Formula & Space group & Case & Functional & Computed direct gap E$_{g}$^dir [eV] & experiment \\
\hline
CsGdZnTe$_{3}$ & Cmcm, No. 63 & geometry from r2SCAN plus rVV10 nonlocal correlation & HISS & 2.41 & optical gap = 2.13 eV (at an unstated temperature, by optical absorption, on a single crystal) \\
K$_{2}$ZnSn$_{2}$Se$_{6}$ & P4/ncc, No. 130 & - & r2SCAN, corrected for spin-orbit coupling & 1.88 & - \\
chalcopyrite CdGeAs$_{2}$ & - & geometry from r2SCAN plus rVV10 nonlocal correlation & G0W0@r2SCAN & 0.43 & band gap = 0.57 eV \\
rock salt YN & Fm$\bar{3}$m, No. 225 & single point on the r2SCAN geometry & DD-RSH-CAM with spin-orbit coupling & 1.49 & smallest direct gap = 1.45 eV (powder, optical absorption edge) \\
stannite Cu$_{2}$CdSnSe$_{4}$ & - & - & PBE0 & 1.30 & band gap = 0.96 eV \\
zinc blende AlAs & - & - & DFT-HSE06 & 2.85 & smallest direct gap = 3.02 eV (zincblende, 300 K) \\
CsLu7Se11 & Cmce & on the r2SCAN+rVV10 structure & HSE06 with spin-orbit coupling & 2.21 & - \\
defect chalcopyrite HgGa$_{2}$Se$_{4}$ & I$\bar{4}$, No. 82 & - & r2SCAN+D3 & 1.44 & smallest direct gap = 1.95 eV (thiogallate, 300 K, optical) \\